Simulation summary

| formula | space group | system | method | result | experiment |
|---|---|---|---|---|---|
| LaMg2Ni9 | R-3m, #166 | - | r²SCAN+DMFT at 600 K with a fixed double counting, paramagnetic | paramagnet's gap by DMFT 0.0 eV; largest instantaneous local moment along one axis by DMFT 0.98 μB; paramagnet's largest lasting local moment along one axis by DMFT 0.14 μB | - |
| CsCoF6 | R-3m, #166 | - | hybrid DFT (HSE06) | calculated band gap 3.13 eV | - |
| β-yttrium disilicate | C2/m, #12 | - | r²SCAN+rVV10 | shear modulus 61 GPa; Young's modulus 162 GPa | shear modulus 65 GPa, Young's modulus 188 GPa (beta (type C), ceramic, 300 K, nanoindentation) |
| ordered Sr1.25Ca0.75Si | Pm, #6 | - | the RPA on formation and cohesion (on r²SCAN's orbitals) | cohesive energy by the RPA 3.00 eV per atom; formation energy by the RPA -0.48 eV per atom | - |
| α-gallium oxide | - | - | hybrid DFT (HSE06) | net magnetic moment 0.00 μB per atom | - |
| Ho2Cu2Sn | Cmmm, #65 | - | DFT (r2SCAN) | volume 20.8 Å³ per atom | - |
| monoclinic ytterbium niobate | - | - | DFT (r2SCAN) | volume 11.9 Å³ per atom | - |
| CaBe2Ge2-type LaNi2As2 | - | - | DFT (r2SCAN) | volume 17.0 Å³ per atom | - |
| Pb3SnTe4(111) surface | P4/mmm, #123 | - | r²SCAN+rVV10 | surface energy 0.37 J/m² | - |
| Zn2OSe | I-42d, #122 | - | hybrid DFT (HSE06) | calculated band gap 1.83 eV | - |
| Ca2BN2F | Pnma | - | DFT (r2SCAN) | volume 13.8 Å³ per atom | volume 13.91 Å³/atom (diffraction) |
| TeSe2 | C2, #5 | - | r²SCAN+rVV10 | volume 28.8 Å³ per atom | - |
| LiIO4·3H2O | P6_3mc, #186 | - | r²SCAN+rVV10 | formation energy -0.94 eV per atom | - |
| CsCl-type CoSi | Pm-3m | - | DFT (r2SCAN) | largest atomic moment 0.97 μB; magnetisation 0.51 T; size of the spin polarisation at Fermi level 41 %; lead of parallel spins over the best other order 61.2 meV per magnetic atom | - |
| Cu2ZnSiSeS3 | Cm | - | DFT (r2SCAN) | bulk modulus 84 GPa | - |
| NaLi3(NH2)4 | I-4, #82 | - | r²SCAN+rVV10 | volume 8.7 Å³ per atom | - |
| NaSbF6 | Fm-3m | (100) surface | DFT (r2SCAN) | surface energy 0.12 J/m² | - |
| ScZr3N4 | Pm-3m, #221 | - | the RPA on the bulk modulus (on r²SCAN's orbitals) | bulk modulus by the RPA 253 GPa | - |
| KNa(OH)2 | I4/mcm, #140 | - | DFT (r2SCAN) | volume 11.8 Å³ per atom | - |
| WCoB | Pnma, #62 | - | DFT (r2SCAN) | bulk modulus 357 GPa | - |
| metaarsenic acid (HAsO3) | P2_1/c, #14 | - | r²SCAN+rVV10 | formation energy -1.19 eV per atom | - |
| LiScSe2 | R-3m, #166 | - | r²SCAN+rVV10 | calculated band gap 1.42 eV | - |
| Ba2S3 | C2/m | - | diffusion Monte Carlo on cohesion (with LDA's fixed nodes) | cohesive energy by diffusion Monte Carlo 4.38 eV per atom | - |
| EuZnGe | P6_3/mmc, #194 | - | DFT (r2SCAN) | bulk modulus 56 GPa | - |
| MnFeGa2 | P4/mmm, #123 | - | DFT (r2SCAN) | density 7.74 g/cm³; energy above competing phases -2 meV/atom; cohesive energy 3.58 eV/atom; states at Fermi level 0.44 per eV per atom | - |
| SrBiO3 | P21/c | (010) surface | DFT (r2SCAN) | surface energy 0.71 J/m² | - |
| Cs2NaAl3F12 | R-3m, #166 | - | hybrid DFT (HSE06) | calculated band gap 9.45 eV | - |
| As2Te2S(100) surface | C2/m, #12 | - | r²SCAN+rVV10 | surface energy 0.19 J/m² | - |
| Al4SiC4 | Pnma | - | r²SCAN+rVV10 | bulk modulus 182 GPa | Al4SiC4 (P63mc): bulk modulus 182 GPa (powder, 295 K, energy-dispersive synchrotron X-ray diffraction to 6 GPa) |
| Ti7Ni3(11-22) surface | P6_3mc, #186 | spin-paired calculation | DFT (r2SCAN) | surface energy 2.13 J/m² | - |
| Mg2ZnS3 | Cmc2_1, #36 | - | r²SCAN+rVV10 | density 2.72 g/cm³; energy above competing phases 42 meV/atom; cohesive energy 3.83 eV/atom | - |
| RbZn4P3 | P4/mmm, #123 | - | DD-RSH-CAM with spin-orbit coupling | calculated band gap 1.32 eV | - |